At the DFT-PBEsol level, niobium carbide (NbC) (Fm3̄m, #225) (at the lattice parameters of VC) shows an elastic stiffness coefficient c44 of 216.5 GPa, a ν_VRH of 0.298, a polycrystalline longitudinal elastic wave velocity v_l of 11.10 km/s, a S-wave velocity of the polycrystalline material of 5.950 km/s and an elastic-constant Debye temperature T_D of 960.4 K. In the lab, unstrained NbC (NaCl type, Fm-3m) shows a Debye temperature of 740 K (from elastic constants). In the lab, unstrained NbC (cubic, Fm-3m) shows a Poisson's ratio of 0.22 (293 K).
At the PET-OMAD-S+D3(BJ) (machine-learned potential) level, Ga3Al4NAs6 (R3m) shows an elastic stiffness coefficient c44 of 29.24 GPa, a ν_VRH of 0.363, a hardness (Vickers, empirical estimate) of 3.577 GPa, a polycrystalline longitudinal elastic wave velocity v_l of 4.913 km/s, a S-wave velocity of the polycrystalline material of 2.280 km/s and an elastic-constant Debye temperature T_D of 280.2 K.
According to SevenNet-0 (machine-learned potential), Mg₄GeSiO₈ (P3m1, #156) has an elastic stiffness coefficient c44 of 61.98 GPa, a ν_VRH of 0.278, a polycrystalline longitudinal elastic wave velocity v_l of 7.192 km/s, a S-wave velocity of the polycrystalline material of 3.989 km/s and an elastic-constant Debye temperature T_D of 593.2 K.
According to MACE-MPA-0 (machine-learned potential), InAg₅PO₆ (P312, #149) has an elastic stiffness coefficient c44 of 22.71 GPa.
According to PET-OMat-S (machine-learned potential), Re₃P (I4̄2m, #121) has an elastic stiffness coefficient c44 of 71.02 GPa.
According to revTPSS, rock-salt scandium bismuthide (Fm3̄m, #225) has an elastic stiffness coefficient c44 of 20.23 GPa.
At the MACE-MPA-0 (machine-learned potential) level, TiCo2Al3 (P-3m1) shows an elastic stiffness coefficient c44 of 50.94 GPa, a ν_VRH of 0.313, a polycrystalline longitudinal elastic wave velocity v_l of 5.823 km/s, a S-wave velocity of the polycrystalline material of 3.036 km/s and an elastic-constant Debye temperature T_D of 422.9 K.
According to EAM (force field), Pb₂Fe₃ (R3̄m, #166) has an elastic stiffness coefficient c44 of 23.73 GPa, a ν_VRH of 0.353, a polycrystalline longitudinal elastic wave velocity v_l of 3.379 km/s, a S-wave velocity of the polycrystalline material of 1.609 km/s and an elastic-constant Debye temperature T_D of 203.5 K.
According to PET-OMAD-S (machine-learned potential), Ga₃PAs₂ (P3m1, #156) has an elastic stiffness coefficient c44 of 33.54 GPa.
At the PET-OMAD-S (machine-learned potential) level, RbCs₂Ge₃I₉ (P3̄m1, #164) shows an elastic stiffness coefficient c44 of 17.42 GPa.
At the PET-MAD-S 1.6 (machine-learned potential) level, AlB₄As₅ (R3m, #160) shows an elastic stiffness coefficient c44 of 78.63 GPa.
According to Stillinger-Weber (force field), CdZn5S5Te (P3m1) has an elastic stiffness coefficient c44 of 24.06 GPa, a ν_VRH of 0.353, a polycrystalline longitudinal elastic wave velocity v_l of 5.561 km/s, a S-wave velocity of the polycrystalline material of 2.651 km/s and an elastic-constant Debye temperature T_D of 316.7 K.
According to PET-MAD-S 1.6+D3(BJ) (machine-learned potential), BaZnSbF (P4/nmm) has an elastic stiffness coefficient c44 of 30.44 GPa, a ν_VRH of 0.267, a polycrystalline longitudinal elastic wave velocity v_l of 3.669 km/s, a S-wave velocity of the polycrystalline material of 2.070 km/s and an elastic-constant Debye temperature T_D of 239.0 K.
At the MACE-MPA-0 (machine-learned potential) level, Zn₃CdMg₂O₆ (P3m1, #156) shows an elastic stiffness coefficient c44 of 28.37 GPa.
According to DFT-PBEsol, β-cobalt aluminide has an elastic stiffness coefficient c44 of 152.4 GPa, a S-wave velocity of the polycrystalline material of 4.329 km/s and an elastic-constant Debye temperature T_D of 638.3 K. Experiment gives it a Debye temperature of 630 K (calorimetric, adiabatic low-temperature calorimetry).
According to PET-OMat-S (machine-learned potential), TiZrHfN₃ (P3m1, #156) has an elastic stiffness coefficient c44 of 168.1 GPa, a ν_VRH of 0.254, a polycrystalline longitudinal elastic wave velocity v_l of 6.985 km/s, a S-wave velocity of the polycrystalline material of 4.011 km/s and an elastic-constant Debye temperature T_D of 593.2 K.
According to MACE-MPA-0 (machine-learned potential), Co₉PtFe₂ (P4/mmm, #123) has an elastic stiffness coefficient c44 of 119.0 GPa, a ν_VRH of 0.307, a polycrystalline longitudinal elastic wave velocity v_l of 5.295 km/s, a S-wave velocity of the polycrystalline material of 2.792 km/s and an elastic-constant Debye temperature T_D of 410.5 K.
At the DFT-PBEsol level, rhodium (Rh) shows an elastic stiffness coefficient c44 of 214.8 GPa, a ν_VRH of 0.252, a polycrystalline longitudinal elastic wave velocity v_l of 6.501 km/s, a S-wave velocity of the polycrystalline material of 3.744 km/s and an elastic-constant Debye temperature T_D of 519.5 K. Measurements on Rh (Fm-3m) find a C44 of 184 GPa (fcc, 300 K), a Poisson's ratio of 0.27, a longitudinal speed of sound of 6.194 km/s (298 K), a transverse speed of sound of 3470 m/s and a Debye temperature of 500 K (fcc, calorimetric, low-temperature limit).
According to DFT-PBEsol, Ga₃NAs₂ (I4̄m2, #119) (at the lattice parameters of Al₃NAs₂) has an elastic stiffness coefficient c44 of 58.56 GPa, a ν_VRH of 0.300, a polycrystalline longitudinal elastic wave velocity v_l of 5.389 km/s, a S-wave velocity of the polycrystalline material of 2.882 km/s and an elastic-constant Debye temperature T_D of 367.8 K.
According to MACE-MPA-0 (machine-learned potential), cadmium metastannate (CdSnO₃) (R32, #155) has an elastic stiffness coefficient c44 of 45.90 GPa, a ν_VRH of 0.346, a polycrystalline longitudinal elastic wave velocity v_l of 5.388 km/s, a S-wave velocity of the polycrystalline material of 2.611 km/s and an elastic-constant Debye temperature T_D of 368.1 K. Experiment gives CdSnO3 (perovskite structure, Pnma) a longitudinal speed of sound of 6.33 km/s (polycrystal) and a transverse speed of sound of 3.38 km/s (polycrystal).
According to PBEsol+D3(BJ), Zn₂HgSeTe₂ (P3m1, #156) (remark: doubtful) has an elastic stiffness coefficient c44 of 17.84 GPa, a ν_VRH of 0.372, a polycrystalline longitudinal elastic wave velocity v_l of 3.453 km/s, a S-wave velocity of the polycrystalline material of 1.559 km/s and an elastic-constant Debye temperature T_D of 173.0 K.
At the PET-OMAD-S (machine-learned potential) level, Nb₂TaCN₂ (P6̄m2, #187) shows an elastic stiffness coefficient c44 of 154.9 GPa, a ν_VRH of 0.251, a polycrystalline longitudinal elastic wave velocity v_l of 7.093 km/s, a S-wave velocity of the polycrystalline material of 4.089 km/s and an elastic-constant Debye temperature T_D of 610.2 K.
At the PET-MAD-S 1.6+D3(BJ) (machine-learned potential) level, HfSrLi₂Ge₂ (P6̄2m, #189) shows an elastic stiffness coefficient c44 of 58.92 GPa, a ν_VRH of 0.186, a polycrystalline longitudinal elastic wave velocity v_l of 4.463 km/s, a S-wave velocity of the polycrystalline material of 2.773 km/s and an elastic-constant Debye temperature T_D of 336.3 K.
According to MACE-MPA-0 (machine-learned potential), Bi₂ErO₄Cl (P4/mmm, #123) has an elastic stiffness coefficient c44 of 13.43 GPa, a ν_VRH of 0.306, a polycrystalline longitudinal elastic wave velocity v_l of 3.642 km/s, a S-wave velocity of the polycrystalline material of 1.924 km/s and an elastic-constant Debye temperature T_D of 248.6 K.
According to DFT-PBEsol, Ga₃P₂Sb (P3m1, #156) has an elastic stiffness coefficient c44 of 36.14 GPa, a ν_VRH of 0.262, a hardness (Vickers, empirical estimate) of 5.865 GPa, a polycrystalline longitudinal elastic wave velocity v_l of 5.024 km/s, a S-wave velocity of the polycrystalline material of 2.853 km/s and an elastic-constant Debye temperature T_D of 333.1 K.
At the SevenNet-l3i5 (machine-learned potential) level, Al₂CoIr (P4/mmm, #123) shows an elastic stiffness coefficient c44 of 106.8 GPa, a ν_VRH of 0.325, a polycrystalline longitudinal elastic wave velocity v_l of 5.706 km/s, a S-wave velocity of the polycrystalline material of 2.904 km/s and an elastic-constant Debye temperature T_D of 417.2 K.
According to optB86b-vdW, 2H-germanium has an elastic stiffness coefficient c44 of 32.97 GPa, a ν_VRH of 0.228, a hardness (Vickers, empirical estimate) of 6.148 GPa, a polycrystalline longitudinal elastic wave velocity v_l of 4.787 km/s, a S-wave velocity of the polycrystalline material of 2.841 km/s and an elastic-constant Debye temperature T_D of 325.1 K. In the lab, Ge (Fd-3m) shows a Poisson's ratio of 0.28, a microindentation hardness of 7.644 GPa, a longitudinal speed of sound of 5400 m/s (low frequency) and a transverse speed of sound of 3.26 km/s. In the lab, Ge (diamond structure, Fd-3m) shows a Debye temperature of 370 K (approximate value).
According to MACE-MPA-0 (machine-learned potential), CoRu₂Ta (P4/mmm, #123) has an elastic stiffness coefficient c44 of 152.8 GPa, a ν_VRH of 0.316, a polycrystalline longitudinal elastic wave velocity v_l of 5.678 km/s, a S-wave velocity of the polycrystalline material of 2.944 km/s and an elastic-constant Debye temperature T_D of 406.8 K.
At the MACE-MPA-0 (machine-learned potential) level, SnGe₄Si (P3m1, #156) shows an elastic stiffness coefficient c44 of 28.44 GPa, a ν_VRH of 0.294, a hardness (Vickers, empirical estimate) of 4.840 GPa, a polycrystalline longitudinal elastic wave velocity v_l of 4.740 km/s, a S-wave velocity of the polycrystalline material of 2.558 km/s and an elastic-constant Debye temperature T_D of 291.9 K.
According to PET-OMAD-S (machine-learned potential), ordered AlAs₀.₅Sb₀.₅ (R3m, #160) has an elastic stiffness coefficient c44 of 28.49 GPa.
According to SevenNet-0 (machine-learned potential), GaY₃N₄ (R3̄m, #166) has an elastic stiffness coefficient c44 of 67.63 GPa, a ν_VRH of 0.371, a polycrystalline longitudinal elastic wave velocity v_l of 5.976 km/s, a S-wave velocity of the polycrystalline material of 2.703 km/s and an elastic-constant Debye temperature T_D of 380.7 K.
At the SevenNet-0 (machine-learned potential) level, Mg₃SSe₂ (I4̄m2, #119) shows an elastic stiffness coefficient c44 of 25.40 GPa, a ν_VRH of 0.335, a polycrystalline longitudinal elastic wave velocity v_l of 5.048 km/s, a S-wave velocity of the polycrystalline material of 2.517 km/s and an elastic-constant Debye temperature T_D of 285.0 K.